- TaWS5 (C2/c), at 1.5 GPa: PBEsol calculated VBM–CBM gap 0.0 eV
- monoclinic Na₂BiSbO₄ (C2): PBEsol (remark: without LO-TO splitting) highest-frequency Γ mode without LO–TO splitting 564 cm-1
- cubic barium silicide (P4₃32): WC lowest Γ-point phonon frequency excluding acoustic modes (imaginary reported as negative) 56.44 cm-1
- monoclinic La₄SbP₂Se (P2/m): MS0 volume per atom 30 Å^3/atom
- rhombohedral BSiAsN₄ (R3): PBEsol hole effective mass (harmonic mean over directions) 1.285 m₀
- hexagonal germanium(IV) oxide (P6₃/mmc): PBEsol volume per atom 21 Å^3/atom; vs experiment: GeO2 (P42/mnm): volume 9.22 Å³/atom (diffraction)
- orthorhombic Cs₂SeS₂ (Cmc2₁), -2% uniaxial strain along [001]: SevenNet-0 (machine-learned potential) strain energy 0.476 meV atom⁻¹, axial stress under uniaxial loading (tensile positive) -0.193 GPa
- cubic VRe₂ (Fd3̄m): PBEsol D_calc 15.29 g cm⁻³, mean distance to the closest neighbouring atom 2.679 Å, cell parameter a 7.165 Å, average distance from the Re site to its 6 nearest neighbors 2.533 Å